DFT results

Compound & Symmetry & Theory & Remark & Result & experimental value \\
\hline
SiSe$_2$ (silicon diselenide) & P6$_3$22, No. 182 & r2SCAN+D3(BJ)-ATM & without LO-TO splitting & highest Γ-point phonon frequency 448 cm⁻¹ & SiSe2 (bulk chain structure of edge-sharing tetrahedra, Ibam): highest zone-centre phonon 515 cm⁻¹ (Raman) \\
Ag$_6$P$_2$O$_6$SeS & R3, No. 146 & r2SCAN & - & volume 16.9 Å3/atom & - \\
CsSiH3 & P21/m & r2SCAN & - & crystallographic density D$_x$ 2.562 g/cm3; ⟨d$_{NN}$⟩ 1.849 angstrom; a 5.146 angstrom; lattice constant b 5.833 angstrom; c lattice constant 7.457 angstrom; angle β between the conventional lattice vectors a and c 108.3 ° & - \\
ScMn$_5$ & F$\bar{4}$3m, No. 216 & HSE06 & not the ground state & magnetization M 3.34 μ_B/atom & - \\
D019 Ti$_3$Ga & - & LDA & doubtful: it includes the strain energy of another functional's geometry & ΔE$_f$ -0.35 eV per atom & - \\
Ca₂ScRuO₆ & Fm3̄m, cubic & mBEEF & not the ground state & volume 12.4 Å3/atom & - \\
Nb$_2$AuC & P6$_3$/mmc, No. 194 & r2SCAN+SOC & - & volume 14.9 Å3/atom & - \\
Al$_4$BNAs$_4$ & R3m, No. 160 & PET-OMat-S (machine-learned potential) & - & bulk elastic modulus 83 GPa & - \\